PBEsol run on NaCl-type scandium monosulfide finished: K_0 = 111 GPa
r2SCAN+rVV10 run on Na2MnSnS4 [C2] finished: K_0 = 25 GPa
r2SCAN+rVV10 run on AsTe3 [R-3m] finished: K_0 = 62 GPa
r2SCAN run on Sc3Te3Se [I4132] finished: K_0 = 49 GPa
r2SCAN run on cubic LaHfPd₆ [Fm-3m, no. 225] finished: K_0 = 155 GPa
r2SCAN run on orthorhombic Pr₂Au₃In₅ [Cmc2₁, no. 36] finished: K_0 = 81 GPa
r2SCAN run on trigonal Cu₂Al₃ [P-3m1, no. 164] finished: K_0 = 118 GPa
r2SCAN+U run on orthorhombic ZnFe₂O₄ (ZFO) [Imma, no. 74] finished: K_0 = 192 GPa; vs experimental value: ZnFe2O4 (Fd-3m): bulk modulus = 182.4 GPa (from ultrasonic elastic constants of Li et al.)